DFT results

monoclinic Ga₃InTe₂SeS [Cm] by r2SCAN+D3(BJ) -> theoretical electronic band gap 0.67 eV
delta-SnAu [P6₃/mmc] by rev-vdW-DF2 (remark: doubtful: it includes the strain energy of another functional's geometry) -> E_f -0.15 eV/atom [experimental value: formation enthalpy -30.5 kJ/mol (hexagonal, 298 K)]
rhombohedral In₂CS [R3m] by PBE -> arithmetic mean of the Voigt and Reuss shear moduli 28.55 GPa, modulus of elasticity (Hill average) 74.70 GPa, second-order elastic constant C11 126.0 GPa, second-order elastic constant C12 55.49 GPa, second-order elastic constant C13 29.14 GPa, second-order elastic constant C33 110.3 GPa
tetragonal VTi₂N₃ (001) [I4/mmm], 12.5 Å film by PBEsol -> DOS within ~0.2 eV of E_F 0.525 states/eV per atom
InBr [Cmcm], sheet, 2 layers by PBE0@PBE -> theoretical electronic band gap 2.56 eV [experimental value: InBr (Cmcm): band gap 2.13 eV (an indirect exciton gap, at 2 K, by wavelength-modulated absorption, on a single crystal)]
tetragonal barium tellurate [I4₁/a] by TPSS (remark: doubtful) -> harmonic mean of the directional hole effective masses 7.369 mₑ
brizziite (sodium metaantimonate), neutral sodium-site vacancy (V(Na)), 40-atom cell by HSE06 -> theoretical widest DOS gap near the Fermi level E_F 4.051 eV, theoretical energy of the lowest unoccupied state relative to the highest occupied state 0.000 eV, net spin magnetization integrated over the cell 1 μ_B, largest on-site spin moment 0.152 μ_B [experimental value: undoped NaSbO3 (ilmenite, R-3): band gap 3.6 eV]
orthorhombic Re₂Nb₂TaSc [Imm2] by RPBE (remark: doubtful: it includes the strain energy of another functional's geometry) -> energy relative to the composition-weighted average of ScNb₃Re₂ and ScTa₃Re₂ in their Cm forms 11.43 meV/atom